DFT results

Formula & Symmetry & Case & lab value & Method & Remark & Result \\
\hline
ZrTaCN & P3m1 & +2.4% axial strain along [1-100] at fixed cross-section & - & r2SCAN+D3(BJ)-ATM & - & density of states within about 0.2 eV of the Fermi level 0.689 states/eV per atom; mean Fermi velocity 2.902 10⁵ m/s; energy relative to the unstrained cell 9.826 meV/atom; uniaxial stress, positive in tension 10.99 GPa \\
magnesium zinc aluminum nitride (Mg$_{3}$Zn$_{3}$Al$_{4}$N$_{8}$) & C2 & +3% axial strain along [010] at fixed cross-section & - & MACE-MPA-0 (machine-learned potential) & - & energy relative to the unstrained cell 7.777 meV/atom; uniaxial stress, positive in tension 6.953 GPa \\
MoAg & P4/mmm & +2.4% biaxial strain in the (001) plane, other dimensions held & - & DFT (PBEsol) & - & density of states within about 0.2 eV of the Fermi level 0.756 states/eV per atom; mean Fermi velocity 5.583 10⁵ m/s; mean in-plane stress, positive in tension 10.61 GPa \\
bcc iron & - & - & saturation moment per atom 2.2 μB (bcc) & DFT-LDA & - & magnetic moment 2.1 μB per atom \\
platinum nickel germanide (PtNiGe$_{2}$) & Pmc2$_{1}$ & under uniaxial strain of -2% in the [001] direction & - & PET-OMat-S (machine-learned potential) & - & volume 15 Å³ per atom \\
Sn$_{4}$S$_{7}$Se & R3m & under uniaxial strain of +0.75% in the [1-100] direction & - & DFT (PBE) & doubtful & hole mass (harmonic mean over directions) 0.974 m_e \\
magnesiocoulsonite (V$_{2}$MgO$_{4}$) & - & - & - & DFT (PBE) & not the ground state; doubtful & density of states within about 0.4 eV of the Fermi level 0.602 states/eV per atom; spin polarisation near the Fermi level 91.49 % \\
rutile hafnia & - & -0.8% biaxial strain parallel to (001) & - & DFT (PBEsol) & - & electron effective mass 0.74 electron masses \\
intermetallic AgInSn$_{2}$ & P-6m2 & under uniaxial strain of -1% in the [11-20] direction & - & r2SCAN meta-GGA & - & mean transverse strain 0.992 % \\
cesium rubidium tin fluoride (CsRbSnF$_{6}$) & P-3m1 & ordered P-3m1 structure with 100% unlike-atom pairs & - & DFT (PBEsol) & - & formation energy -2.8 eV per atom \\
Hf$_{2}$HF & P-4m2 & under 6 GPa & - & AM05 & - & density of states within about 0.2 eV of the Fermi level 0.480 states/eV per atom; mean Fermi velocity 3.364 10⁵ m/s \\
platinum cobalt silicide (PtCoSi$_{2}$) & Pmc2$_{1}$ & - & - & DFT (PBE) & - & longest distance from Co to its first shell of neighbours 2.874 Å \\